compound, space group, case, functional, remark, result, observed
SiS2 (silicon(IV) sulfide), #182, -, r2SCAN+rVV10, -, mean atomic volume 28 Å³/atom, SiS2 (I-42d): volume = 21.34 Å³/atom (diffraction)
Ba5Mg, #12, -, GGA-PBEsol, without LO-TO splitting, ω_max(Γ) 158 1/cm, -
C5H4Br2OS2, #15, -, SevenNet-0+D3(BJ) (machine-learned potential), -, polycrystalline shear modulus in the Voigt-Reuss-Hill approximation 5.43 GPa; Young's modulus (Voigt–Reuss–Hill average) 14.29 GPa; Poisson's ratio (Voigt–Reuss–Hill average) 0.316, -
Cu5Ir3Rh, #44, -, MACE-MPA-0 (machine-learned potential), -, mean atomic volume 13 Å³/atom, -
Rb3NiH6, Fm-3m, -, BLYP, -, density of states within about 0.2 eV of the Fermi energy 0.326 states/eV per atom; polycrystalline shear modulus in the Voigt-Reuss-Hill approximation 7.56 GPa; Young's modulus (Voigt–Reuss–Hill average) 19.70 GPa; elastic tensor component C11 28.02 GPa; elastic tensor component C12 10.97 GPa; elastic tensor component C44 6.98 GPa, -
V, Im-3m, +2% biaxial strain in the (111) plane, HSE, -, mean atomic volume 13 Å³/atom, unstrained V (Im-3m): volume = 13.88 Å³/atom (diffraction)
A15 V3Si, Pm-3n, -, r²SCAN, -, formation energy from the elements -0.5 eV atom⁻¹, formation enthalpy = -36 kcal/mol (298 K)
LaMn7O12, #204, -, GGA-PBEsol, -, formation energy from the elements -2.0 eV atom⁻¹, -
low-temperature monoclinic barium bismuth oxide, #14, -, r²SCAN, -, mean atomic volume 17 Å³/atom, volume = 16.36 Å³/atom (diffraction)
AlCu2Ga2NiTi3, #38, -, BEEF-vdW, -, density of states within about 0.2 eV of the Fermi energy 0.649 states/eV per atom, -
Hg3SeTe2, #119, under 4 GPa pressure, GGA-PBEsol, -, mean atomic volume 30 Å³/atom, -
AlCo3, Pm-3m, -1.5% biaxial strain in the (001) plane, DFT-LDA, -, "density of states within about 0.2 eV of the Fermi energy 1.788 states/eV per atom; average Fermi velocity 1.574 10⁵ m/s; spin polarization near the Fermi level -53.98 %; largest atomic spin magnetic moment 1.185 μB; E_MCA (positive: easy axis, negative: easy plane) -0.041 meV per atom; uniaxial magnetocrystalline anisotropy constant K_u (positive for easy axis) -0.609 MJ/m³", -
ScGe2 (scandium digermanide), #63, (001)-plane biaxial strain: -0.8%, TM, -, density of states within about 0.2 eV of the Fermi energy 0.383 states/eV per atom, -
MnNi4Pt2, #12, -, HSE, -, density of states within about 0.2 eV of the Fermi energy 0.320 states/eV per atom; spin polarization near the Fermi level -30.31 %; largest atomic spin magnetic moment 4.149 μB, -
HfGeO4, I-4m2, -, r²SCAN, -, average electron effective mass 0.50 m0, -
SnTi6Zn, #123, (001)-plane biaxial strain: -0.75%, GGA-PBEsol, -, mean atomic volume 16 Å³/atom, -
ordered Zn0.75Hg0.25S0.25Se0.75, #6, -, GGA-PBEsol, -, mean atomic volume 23 Å³/atom, -
AuCd-type MoPt, -, uniaxially strained by +0.5% along [100], revTPSS, -, density of states within about 0.2 eV of the Fermi energy 0.725 states/eV per atom; average Fermi velocity 3.748 10⁵ m/s, -
I2KTl, #166, -, PET-OMat-S (machine-learned potential), -, mean atomic volume 46 Å³/atom, -
CuGe8Hf4Ni3, #121, cell parameters taken from Hf4CuAg3Ge8, r²SCAN, -, "nearest-neighbor distance averaged over all atoms 2.596 Å; ⟨d_NN⟩ (Ni site, 8-fold coordination) 2.557 Å", -
Hg3Cd3SSe5, P3m1, -, AM05, -, calculated bandgap 0.0 eV, -
C16H4F6P2Se2, #2, under 6 GPa pressure, DFT-LDA, -, hole conductivity effective mass (directional harmonic mean) 1.362 m0, -
Fe2TeSe6, P42/mnm, -, rSCAN, -, density of states within about 0.4 eV of the Fermi energy 0.651 states/eV per atom; spin polarization near the Fermi level 5.17 %; largest atomic spin magnetic moment 2.929 μB, -
anti-K2NiF4-type Br2K4O, -, uniaxially strained by +3% along [110], r²SCAN, -, mean atomic volume 32 Å³/atom, unstrained Br2K4O (I4/mmm): volume = 31.25 Å³/atom (diffraction)
MgPbSSe, #187, (0001)-plane biaxial strain: +1.6%, GGA-PBEsol, doubtful, static relative permittivity 38, -
Co2Mo3Ru3, #25, -, MACE-MPA-0 (machine-learned potential), -, lowest zone-centre optic mode frequency (negative when imaginary) 71.70 1/cm, -
AlFeGe, #62, -, WC, -, density of states within about 0.4 eV of the Fermi energy 0.270 states/eV per atom; spin polarization near the Fermi level 38.12 %; largest atomic spin magnetic moment 1.128 μB, -
BrI3Ta, #12, -, M06-SX, doubtful, hole conductivity effective mass (directional harmonic mean) 0.665 m0, -
Cr2FeO8Sr, #164, uniaxially strained by -1% along [11-20], HSE, -, density of states within about 0.4 eV of the Fermi energy 0.161 states/eV per atom; spin polarization near the Fermi level -100 %; largest atomic spin magnetic moment 4.053 μB, -
FeIn2S4 (iron diindium tetrasulfide), #82, (110)-plane biaxial strain: -1%, GGA-PBEsol, -, mean atomic volume 23 Å³/atom, -
Y4PdCu2Zn, R-3m, -, WC, -, density of states within about 0.2 eV of the Fermi energy 0.622 states/eV per atom, -
CNb2Se2, #166, initial space group C2/m, optB88-vdW, -, formation energy from the elements -0.9 eV atom⁻¹, -